Task: estimate the r2SCAN result for KAgSe (space group Cmcm) (remark: without LO-TO splitting).
Answer: ω_max(Γ) 243 cm-1

Q: What does HSE06 give for GaAlB2As4 (space group Amm2) (remark: without LO-TO splitting)?
A: The ω_max(Γ) is 627 cm-1.

Q: What does r2SCAN+D3(BJ) give for triclinic CuSeO3 (copper selenite) (space group P-1, no. 2) (remark: not the ground state; without LO-TO splitting)?
A: The ω_max(Γ) is 806 cm-1.

Task: estimate the r2SCAN result for Cu3Au-type TiIr3 (pressurized to 20 GPa) (remark: without LO-TO splitting).
Answer: ω_max(Γ) 246 cm-1

Q: What does PBEsol give for Ag2Zn3 (space group R-3m) (remark: without LO-TO splitting)?
A: The ω_max(Γ) is 175 cm-1.

Task: estimate the PET-OMAD-S (machine-learned potential) result for BaBi (space group P-6m2) (remark: without LO-TO splitting).
Answer: ω_max(Γ) 97 cm-1

Q: What does r2SCAN give for half-Heusler HfPtGe (space group F-43m) (+3.6% uniaxial strain along [001], other dimensions held) (remark: without LO-TO splitting)?
A: The ω_max(Γ) is 172 cm-1.

Q: What does SevenNet-0+D3(BJ) (machine-learned potential) give for hexagonal CaZnOSe (space group P63mc, no. 186) (remark: without LO-TO splitting)?
A: The ω_max(Γ) is 553 cm-1.

Task: estimate the PET-OMat-S+D3(BJ) (machine-learned potential) result for rhombohedral HgZn3S3Se (space group R3m, no. 160) (remark: without LO-TO splitting).
Answer: ω_max(Γ) 301 cm-1

Task: estimate the SevenNet-0 (machine-learned potential) result for rhombohedral Pb3Sn2S2Se3 (space group R3m, no. 160) (-1.5% biaxial strain in (11-20), no Poisson relaxation) (remark: without LO-TO splitting).
Answer: ω_max(Γ) 202 cm-1

Task: estimate the rVV10 result for 4H-gallium selenide (+2% uniaxial deformation along [11-20]) (remark: without LO-TO splitting).
Answer: ω_max(Γ) 285 cm-1
As measured, unstrained GaSe (ε, P-6m2) has a highest zone-centre phonon of 307.8 cm⁻¹ (298 K, A1' mode, Raman).

Task: estimate the PBEsol result for rhombohedral In4AlAs4Sb (space group R3m, no. 160) (applied [1-100]–[11-20] shear of +1.5%) (remark: without LO-TO splitting).
Answer: ω_max(Γ) 348 cm-1

Q: What does r2SCAN+D3(BJ) give for TiPt2S2Se4 (space group C2/m) (remark: without LO-TO splitting)?
A: The ω_max(Γ) is 318 cm-1.

Task: estimate the LDA result for rhombohedral Ti2GaN (space group R-3m, no. 166) (remark: without LO-TO splitting).
Answer: ω_max(Γ) 631 cm-1

Q: What does MACE-MPA-0 (machine-learned potential) give for Sn5Ge2Si3 (space group Imm2) (-2.4% biaxial strain in the (100) plane) (remark: without LO-TO splitting)?
A: The ω_max(Γ) is 382 cm-1.

Task: estimate the PBEsol result for chalcopyrite MgSiN2 (space group I-42d) (at 20 GPa) (remark: without LO-TO splitting).
Answer: ω_max(Γ) 968 cm-1
In experiments on MgSiN2 (wurtzite-derived orthorhombic, Pna21) at ambient pressure, the highest zone-centre phonon is 1026 cm⁻¹ (powder, Raman).